First-principles data

## V6FeAu (#200), +3.6% shear strain between [110] and [001]
PBEsol results
density of states N(E) averaged over approximately EF ± 0.2 eV: 1.006 states/eV per atom
total energy per atom referenced to zero strain: 4.341 meV atom⁻¹
σ_shear: 2.976 GPa

## B2 TiPd (#221)
PW91 results
density of states N(E) averaged over approximately EF ± 0.2 eV: 1.569 states/eV per atom
mean Fermi speed: 3.527 10⁵ m/s

## GeSi4C4Sn (Imm2), -2% biaxial strain in the (001) plane
PBE results
density of states N(E) averaged over approximately EF ± 0.2 eV: 0.098 states/eV per atom
total energy per atom referenced to zero strain: 10.02 meV atom⁻¹
mean in-plane stress σ∥ (positive = tensile): -6.154 GPa

## Ti2Nb3N5 (#12), -1% uniaxial strain along [100]
PBEsol results
density of states N(E) averaged over approximately EF ± 0.2 eV: 0.429 states/eV per atom
total energy per atom referenced to zero strain: 1.023 meV atom⁻¹
axial stress under uniaxial loading (tensile positive): -3.096 GPa

## VMoS2Se2 (#187), on the lattice of WMoS2Se2
LDA results
density of states N(E) averaged over approximately EF ± 0.2 eV: 0.474 states/eV per atom
spin polarization around the Fermi energy: -2.90 %
max. atomic spin moment ms: 0.353 μ_B

## half-Heusler MgNiBi, at 2 GPa
PBEsol results
density of states N(E) averaged over approximately EF ± 0.2 eV: 0.466 states/eV per atom
mean Fermi speed: 7.003 10⁵ m/s

## InSb, two-dimensional structure
r²SCAN results
remark: doubtful
density of states N(E) averaged over approximately EF ± 0.2 eV: 0.437 states/eV per atom

## FeF2 (P42/mnm)
LDA results
remark: not the ground state
density of states N(E) averaged over approximately EF ± 0.2 eV: 0.616 states/eV per atom
spin polarization around the Fermi energy: -100 %
max. atomic spin moment ms: 3.396 μ_B
measured: ordered moment = 4.05 μB (rutile, powder, for Fe, neutron diffraction)

## ZrMoNiSi2 (#119)
r²SCAN results
density of states N(E) averaged over approximately EF ± 0.2 eV: 0.637 states/eV per atom

## PbSiGe2 (#115), -0.5% uniaxial strain along [110]
AM05 results
remark: doubtful
density of states N(E) averaged over approximately EF ± 0.2 eV: 0.097 states/eV per atom

## TaNbN2 (P-6m2), +1.2% uniaxial strain along [1-100]
r²SCAN results
density of states N(E) averaged over approximately EF ± 0.2 eV: 0.043 states/eV per atom

## In3O4Br (P4/mmm)
PBEsol results
remark: doubtful
density of states N(E) averaged over approximately EF ± 0.2 eV: 0.030 states/eV per atom

## MnFePtCo5 (Pmmm)
PBEsol results
density of states N(E) averaged over approximately EF ± 0.2 eV: 1.470 states/eV per atom
spin polarization around the Fermi energy: -6.85 %
max. atomic spin moment ms: 2.539 μ_B

## NbAg (#65)
LDA (VWN) results
density of states N(E) averaged over approximately EF ± 0.2 eV: 0.771 states/eV per atom
mean Fermi speed: 5.286 10⁵ m/s

## Ta3VC4 (#47), on the lattice of Ta3NbC4
r²SCAN results
density of states N(E) averaged over approximately EF ± 0.2 eV: 0.406 states/eV per atom

## MoReS2Se2 (#187)
optB88-vdW results
density of states N(E) averaged over approximately EF ± 0.2 eV: 0.391 states/eV per atom